{"formula": "Hf6NiAl2", "sg": "P-62m", "xc": "r2SCAN", "mean ε2 of the transitions between bands from 800 to 2500 nm": 25.0, "mean absorption of a small sphere in water from 700 to 1350 nm [μm² per μm³]": 5.8, "mean absorption of a small sphere in water from 400 to 700 nm [μm² per μm³]": 14.5}
{"formula": "trigonal ZnRhTi", "sg": "P-3m1", "xc": "r2SCAN", "resistivity at 300 K of a square wire 8 nm wide in r2SCAN, with any correction for spin-orbit coupling [μΩ cm]": 59.5, "Drude lifetime of the electrons at 300 K in r2SCAN, with any correction for spin-orbit coupling [fs]": 10.8, "phonon-limited resistivity at 77 K by Ziman's formula in r2SCAN, with any correction for spin-orbit coupling [μΩ cm]": 7.55, "plasma energy in r2SCAN, with any correction for spin-orbit coupling [eV]": 3.24, "rise of the phonon-limited resistivity with temperature at 300 K [% per K]": 0.357, "ratio of the highest to the lowest resistivity by direction in r2SCAN, with any correction for spin-orbit coupling": 1.42}
{"formula": "triclinic MoPr2B2O9", "sg": "P-1", "xc": "r2SCAN+rVV10", "volume [Å³ per atom]": 13, "experiment": "volume = 12.74 Å³/atom (291 K, diffraction)"}
{"formula": "c-boron nitride", "xc": "r2SCAN, of the electrons alone, at long wavelengths", "birefringence": 0.000, "refractive index": 2.110, "experiment": "refractive index = 2.1 (zincblende); BN (hexagonal layered (hBN), P63/mmc): size of the birefringence = 0.9 (single crystal, at 250 nm, optically negative, imaging spectroscopic ellipsometry)"}